DFT results

Within rev-vdW-DF2, O dopant at the coincidence-site-lattice interface between Ru(0001) and two stacked graphene sheets (0.82 nm² per solute atom, 13:16 coincidence of surface unit cells, 13.9° in-plane rotation, strain in graphene of -1% and -1%) (remark: the same calculation in r2SCAN missed its lab check; an idealized interface, with no sites tried inside the graphene) is found to have a Rice-Wang work-of-separation change ΔW_sep per segregated atom ending up on the exposed graphene (positive if strengthening) of 2.74 eV.
Within B3LYP-D4/C-PCM with no outer waters, aqueous [MoF3(OH)3]²⁻ (octahedral, triplet) (remark: a species may have a lower form) is found to have a highest harmonic vibrational frequency of 3792 1/cm.
Nb at the Σ5 symmetric tilt grain boundary with [001] tilt axis and (210) GB plane in bcc Mo (A = 0.89 nm² per solute) was studied in r2SCAN (remark: this method missed its lab check), where its segregation energy at the preferred site with respect to the substitutional position in bulk Mo (negative = exothermic) equals -0.23 eV.
Within scalar-relativistic r2SCAN, an isolated Sc⁰–Rh⁰ atom pair (lowest state identified, spin-unrestricted SCF) is found to have an excess of α over β electrons at an interatomic distance of 0.8 Å of 0.00, an excess of α over β electrons at an interatomic distance of 0.9 Å of 0.00, an excess of α over β electrons at an interatomic distance of 1 Å of 0.00, an excess of α over β electrons at an interatomic distance of 1.1 Å of 0.00, an excess of α over β electrons at an interatomic distance of 1.2 Å of 0.00 and an excess of α over β electrons at an interatomic distance of 1.3 Å of 0.00.
Within HISS, interstitial H near the interface of amorphous HfO2 on amorphous InGaZnO4 (1.0 Å into the amorphous InGaZnO4 from interface 2, bonded to 1 O at charge +1, bonded to 1 Hf + 2 Zn at charge -1) (remark: one site in one model; one charge is only metastable; the same calculation in HSE06 missed its lab check) is found to have a thermodynamic transition level ε(+1/-1) relative to the valence band maximum of amorphous InGaZnO4 of 4.65 eV.
Within PBE0-D3(BJ)//ωB97X-D3(BJ), the gas-phase dissociative electron attachment e⁻ + Ta(vinyl)Cl4 → Ta(vinyl)Cl3 + Cl⁻ (remark: not checked against measurements) is found to have a minimum energy thermochemically required for the reaction at 0 K of 0.21 eV.
Within PBEsol, Si at the [1-100](11-24) STGB in hcp Ru (tilt axis [1-100], boundary plane (11-24)) (A = 0.65 nm² per solute) (remark: only its sign in r2SCAN was checked against measurements) is found to have a solute-induced change in the work of separation per solute atom in the Rice-Wang model, lowest-energy site on either fracture surface (negative = embrittling) of -0.87 eV.
One impact of a neutral 15 eV Ar atom on NH2/NH-terminated amorphous Si3N4 after structural rearrangement (normally incident, aimed 1.12 Å from N at depth 4.2 Å and 0.41 Å from Si at depth 5.2 Å, substrate temperature 0 K, depths relative to the highest substrate atom, negative above it) was studied in r2SCAN molecular dynamics (remark: one trajectory, not a mean; a learned potential made the glass), where its projectile depth in the 1.3 fs snapshot equals -1.07 Å, its projectile depth in the 8.8 fs snapshot equals -0.43 Å, its projectile depth in the 16.3 fs snapshot equals 0.20 Å, its projectile depth in the 23.8 fs snapshot equals 0.83 Å, its projectile depth in the 31.3 fs snapshot equals 1.46 Å and its projectile depth in the 38.8 fs snapshot equals 2.07 Å.
2H-MoS2 (P63/mmc) with V on 4.17% of the Mo sites (7.7×10²⁰ cm⁻³) (bulk layered crystal, periodic array of neutral dopants, at the undoped r2SCAN+rVV10 lattice, no spin-orbit coupling) was studied in r2SCAN on r2SCAN+rVV10 geometries (remark: the same calculation in HSE06 missed its lab check), where its rigid-band optical mass of the undoped host at the same hole density equals 0.858 m_e and its rigid-band unscreened plasma energy of the pristine host at equal hole density equals 1.11 eV.
Within ωB97M-V//ωB97X-D3(BJ), the TaO2 + H channel of gas-phase TaO2H dissociation (remark: not checked against measurements) is found to have a bond dissociation energy at 0 K of 3.09 eV.
the CH3OH* → CH2OH* + H* step on ruthenium/silicon-terminated CsCl-type RuSi(110) was studied in harmonic transition-state theory on optB88-vdW//rev-vdW-DF2 (remark: the same calculation in rev-vdW-DF2 missed its lab check on barriers), where its log10(k_f/s⁻¹) at 200 °C equals 1.2, its log10(k_f/s⁻¹) at 300 °C equals 3.2, its log10(k_f/s⁻¹) at 400 °C equals 4.7, its log10 of the reverse reaction rate per site in s⁻¹ at unit coverages and 300 °C equals 8.0 and its log10 of the fraction of gas-phase collisions with the surface that lead to reaction at 300 °C equals -8.0.
the gas-phase dissociative electron attachment e⁻ + HNEtMe → NHEt + CH3⁻ (parent molecule: ethylmethylamine) was studied in r2SCAN-D4//ωB97X-D3(BJ) (remark: not checked against measurements), where its minimum energy thermochemically required for the reaction at 0 K equals 3.18 eV.
Within harmonic transition-state theory on r2SCAN+rVV10//rev-vdW-DF2, the reaction C2H2* → 2 CH* on Si-terminated tetragonal MoSi2(112) precovered with 7.3 Si per nm² (1.24 nm² cell) (remark: the same calculation in rev-vdW-DF2 missed its lab check on clean surfaces' barriers; the surface itself rearranges; the layer rearranges into a lower form than its reference; the barrier may be too high, as the path starts above the reactants' lowest state; counts from the reactant's rearranged layer; the top may be too high, as its layer is in a higher form than the reactant's; the search may have missed a lower arrangement of the layer) is found to have a log10(k_f/s⁻¹) at 200 °C of -7.8, a log10(k_f/s⁻¹) at 300 °C of -4.2 and a log10(k_f/s⁻¹) at 400 °C of -1.6.
Within TASK on r2SCAN geometries, InAs (F-43m) with Sn on 1.56% of the In sites (2.8×10²⁰ cm⁻³) (periodic array of neutral dopants, at the undoped r2SCAN+rVV10 lattice, no spin-orbit coupling) (remark: the same calculation in HSE06 missed its lab check) is found to have a Burstein–Moss shift ΔE_BM (undoped host, rigid bands, same electron concentration) of 1.230 eV, a m*_opt (undoped host, rigid bands, same electron concentration) of 0.255 m_e and an unscreened ħω_p (undoped host, rigid bands, same electron concentration) of 1.23 eV.
AlMe2Cl adsorbed on fluorinated monoclinic ZrO2(001), with 7.5 bridging F per nm² (coverage 0.93 per nm², intact) was studied in r2SCAN+rVV10 (remark: not checked against measurements; counts from the monomer, though the vapour can be largely dimers), where its binding energy to the surface (negative if bound) equals -2.04 eV.
C40 NbSi2 was studied in rev-vdW-DF2, where its V/N equals 14.7 Å3/atom. Experiment gives it a volume of 14.60 Å³/atom (diffraction).
(CH3)3CNH2* → (CH3)3CNH* + H* on the Si-terminated TaSi2(10-12) surface was studied in harmonic transition-state theory on rev-vdW-DF2 (remark: this method missed its lab check on barriers), where its log10(k_f/s⁻¹) at 200 °C equals 4.9, its log10(k_f/s⁻¹) at 300 °C equals 6.3, its log10(k_f/s⁻¹) at 400 °C equals 7.3, its log10 of the reverse reaction rate per site in s⁻¹ at unit coverages and 300 °C equals -0.3 and its log10 of the fraction of gas-phase collisions with the surface that lead to reaction at 300 °C equals -1.5.
Within HSE06, P on Si's site next to a vacancy of C in 3C-SiC (F-43m) (in its lowest form at each charge) (remark: not checked against measurements) is found to have a donor level (0/1+) above E_v of 2.11 eV, a d(E_T − E_V)/dp, +1/0 level of 1 meV/GPa and a pressure derivative of the (+1/0) level depth below the conduction-band minimum of -3 meV/GPa.
Within LAK on r2SCAN geometries, an O atom (bonded to 2 In and 1 Zn; 2.98 Å from the defect) at interstitial H (charge -1; as H on metal; nearest metals In at 1.9 Å, In at 2.3 Å, Ga at 3.2 Å, In at 3.2 Å and In at 3.3 Å) in amorphous InGaZnO4 of low density (5.53 g/cm³) (remark: such values missed their lab check; a learned potential made the glass; usually not the lowest form at this charge) is found to have a C_Q(¹⁷O) of -2.51 MHz.
tetragonal (P42/nmc) Hf0.5Zr0.5O2:Ga with Ga at a cation-site fraction of 6.25% and compensating V_O at an O-site fraction of 1.56% (in-plane lattice fixed to the polar phase's (111) plane at +2% biaxial strain, most stable orientation of this phase, one Hf15Zr15Ga2O63 special quasirandom structure) was studied in r2SCAN+rVV10 (remark: not checked against measurements; the tetragonal cell is distorted, and is tetragonal only on average), where its shortest edge length of the pseudo-cubic unit cell equals 5.079 Å, its intermediate edge length of the pseudocubic cell equals 5.084 Å and its largest pseudocubic lattice parameter equals 5.230 Å.
Within ωB97M-V/C-PCM//B3LYP-D4, aqueous-phase Si–C scission by HF2⁻ in the Si(CH2SiH3)2F-CH2SiH3 cluster model of SiC or SiCO (3 extra explicit H2O, [etchant] = 1 M, direct route, no adduct) (remark: this method missed its lab check; B3LYP-D4 and ωB97M-V disagree, so the saddle may be misplaced) is found to have an overall free-energy barrier ΔG‡ (25 °C, largest climb from the reactants or any earlier minimum) of 166.0 kJ/mol and a common logarithm of the transition-state theory (TST) rate per bond per second in 1 molar etchant at 25 °C of -16.3.
Within r2SCAN+rVV10, the etch step (*Si)(*SiH)SiF2 + HCl(g) → (*Si)SiClF2 + *SiH2 (HCl breaking the Si-Si chain bond; once the site has reacted with 1 HF) on H-terminated Si(110) (one H per surface Si atom) (supercell cross-section 1.25 nm²) (remark: not checked against measurements) is found to have a binding energy of the reactant to the surface (negative if bound) of -0.21 eV, an energy change on forming the product from the separated reactants of -0.10 eV and a ΔE_r for the best of the sites examined (separated reactants to product) of -0.22 eV.
Within r2SCAN, Mg_In + H near the interface of amorphous HfO2 on amorphous In2O3 (3.0 Å into the a-In2O3 from interface 1) (remark: one site in one model; includes a wider rearrangement of the stack; its depth differs with its charge; not checked against measurements) is found to have an E_b (positive if bound) vs. interstitial H 4.9 Å into amorphous In2O3, E_F at the valence band maximum of amorphous In2O3 of 0.04 eV.
The V_Si–N complex in Pd2Si (No. 189) (the lowest of the inequivalent Si sites, N next to 1 Si and 3 Pd, host Si displaced off the lattice sites, including the vacancy's formation, N taken from N2 gas, removed Si referred to the pure element) was studied in r2SCAN (remark: not checked against measurements; the whole cell distorts, so it may depend much on the cell's size), where its energy of solution ΔE_sol (ZPE not included) equals 3.65 eV and its zero-point-corrected energy of solution ΔE_sol equals 3.65 eV.
An ordered monolayer of the carboxylic acid C11H5F17O2 (R-COOH → RCOO* + H*, R = 1H,1H,2H,2H-perfluorodecyl, H* on a surface anion) on bare monoclinic HfO2(001) (1.9 molecules per nm², 1 per cell) was studied in r2SCAN+rVV10 on rev-vdW-DF2 geometries (remark: this kind of calculation missed its lab check; such changes were mostly too negative; includes a rearrangement of the surface), where its coating-induced work function change Δφ from the vacuum level shift under flat-band conditions equals -0.24 eV.
pseudomorphic Mo on bare TiN(111), ending in Ti was studied in PBEsol (remark: the same calculation in r2SCAN+rVV10 missed its lab check on wetting; the slab's magnetism may be an artefact), where its energy change per atom on transferring metal from its unstrained bulk to monolayer 1 (negative when it wets) equals 0.73 eV, its ΔE_f (ML 2) per atom vs. unstrained bulk metal equals -0.06 eV, its ΔE_f (ML 3) per atom vs. unstrained bulk metal equals 0.49 eV, its energy per unit area to cover the bare substrate with one monolayer taken from the bulk metal equals 1.52 J/m² and its adsorption energy per atom of the first monolayer, free-atom reference (positive = exothermic) equals 6.39 eV.
Within r2SCAN, a (100) slab of PbS (No. 225) (Pb atom nearest the vacuum, 17.9 Å slab cut between atomic layers separated by 2.99 Å, top and bottom both ending in Pb and S, positions optimized in the 1×1 cell) (remark: may depend on the slab's thickness) is found to have an out-of-plane displacement Δz from the bulk site (positive outward) of -0.01 Å, an in-plane displacement from the bulk position of 0.00 Å, a QTAIM atomic charge of 1.05 e and a shortest Pb-S interatomic distance of 2.753 Å.
cubic Laves phase LaNi2 (after r2SCAN structural relaxation) was studied in PBEsol + Boltzmann transport with a constant mean free path (remark: not checked against measurements), where its [ρ(B) − ρ(0)]/ρ(0) (orbital, B ⊥ J, mean of three axes, Bλ = 100 T nm) equals 0.58 %, its [ρ(B) − ρ(0)]/ρ(0) (orbital, B ⊥ J, mean of three axes, Bλ = 1000 T nm) equals 34 %, its orbital Δρ/ρ (B ∥ I, three-axis average, Bℓ = 100 T nm) equals 0.13 % and its orbital Δρ/ρ (B ∥ I, three-axis average, Bℓ = 1000 T nm) equals 3.4 %.
the gas-phase dissociative ionization e⁻ + Te(NMe2) → Te + NMe2⁺ + 2 e⁻ was studied in PBE0-D3(BJ)//ωB97X-D3(BJ) (remark: not checked against measurements; a ground state's spin is unsure; the ion is taken intact, though it has a lower isomer), where its minimum energy thermochemically required for the reaction at 0 K equals 10.57 eV.
polar orthorhombic (Pca21) ZrO2 with Sc on 3.12% of the cation sites and F on 1.56% of the anion sites (zero pressure, single Zr31ScO63F SQS realization, uniform (no nucleation or domain walls) switching via Pbcm with through-plane O displacement past the cations) was studied in r2SCAN+rVV10 (remark: not checked against measurements), where its ferroelectric switching energy barrier equals 126.3 meV per formula unit, its energy of the switched state referenced to the as-built state, dopants staying on the same sites equals 0.0 meV per formula unit and its P_s along c (ΔP/2) equals 65.6 μC cm⁻².
A C atom (in C8H11O2Si; bonded to 3 H and O; one of 2 alike) of the adsorbed product of the step O-H* + SiPh(OMe)3 → O-SiPh(OMe)2* + MeOH on α-cristobalite SiO2(101) with 4.9 single silanols per nm² (coverage 0.61 per nm²) was studied in r2SCAN on r2SCAN+rVV10 geometries (remark: the product may have lower forms), where its initial-state Bader charge of C (no core hole) equals 0.52 e, its q_Bader(C) with the core hole (hole charge included) equals -0.57 e, its ΔN_Bader of the adsorbate (core-hole state minus ground state, overestimates charge transfer) equals 0.07 and its highest minus lowest initial-state C 1s core-level shift (CLS) among like atoms equals 0.21 eV.
Within harmonic transition-state theory on optB88-vdW//rev-vdW-DF2, the reaction Rh(C2H4)2(Cp)* → Rh(C2H4)(Cp)* + C2H4* on Rh(111) precovered with 1.9 (Cp) per nm² (cell cross-section 1.57 nm^2) (remark: the same calculation in rev-vdW-DF2 missed its lab check on clean surfaces' barriers; any barrier to entering the layer is left out; only an estimate, as no saddle converged; may be too fast, as any rise to the separated fragments isn't counted) is found to have a log10 γ (reaction probability per gas-phase collision with the surface, no blocking by the layer, 300 °C) of -1.8.